Computed values

crystal & space group & system & method & remark & atomic volume [Å^3/atom] & expt. \\
\hline
triclinic C14H6Br2O2 & #2 & at a pressure of 2 GPa & HSE06+D3(BJ) & - & 10.4 & C14H6Br2O2 (P-1) at ambient pressure: volume 11.91 Å³/atom (100 K, diffraction) \\
rhombohedral CSi5 & #155 & - & SevenNet-0 (machine-learned potential) & - & 16.4 & - \\
rhombohedral AgAuF6 & #148 & - & r2SCAN & - & 16.0 & - \\
CsBaI3 & Cmcm & - & PBEsol & - & 50.1 & - \\
orthorhombic ordered SrCaSi0.5Ge0.5 & #74 & - & CHGNet 0.3.0+D3(BJ) (machine-learned potential) & doubtful: it relaxed to a cell whose proportions differ from the given one's by over 8% & 30.3 & - \\
hexagonal SnGa5Ba5 & #187 & ε_biax = -1.2% in the (0001) plane & r2SCAN & - & 30.8 & - \\
ZrTiCo2 & P42/mmc & - & PET-OMat-S (machine-learned potential) & - & 14.8 & - \\
trigonal Cu2SrGeS4 & #154 & [11-20] axis strained uniaxially by +1.5% & SevenNet-l3i5 (machine-learned potential) & - & 21.3 & unstrained Cu2SrGeS4 (P32): volume 20.81 Å³/atom (diffraction) \\
CdZrSi2O7 & C2 & -1.5% uniaxial strain along [100] & PBEsol & - & 12.3 & - \\
PtPd2Al & Fmmm & +1% uniaxial strain along [100] & MACE-MPA-0 (machine-learned potential) & - & 15.2 & - \\
rhombohedral NdKSe2 & #166 & - & r2SCAN & - & 30.9 & - \\
Mg3Cd2HgSe6 & P3m1 & at 2 GPa & MACE-MPA-0 (machine-learned potential) & - & 27.6 & - \\
C3H12AlN & R3m & - & HSE06+D3(BJ) & - & 9.1 & - \\
trigonal TiCaAs2O8 & #147 & - & optB86b-vdW & - & 13.2 & - \\
tetragonal Bi2Li2O2SSe & #99 & - & LDA & - & 16.2 & - \\
trigonal NiPt2PdGe2 & #156 & [1-100] axis strained uniaxially by -1.5% & r2SCAN & - & 15.0 & - \\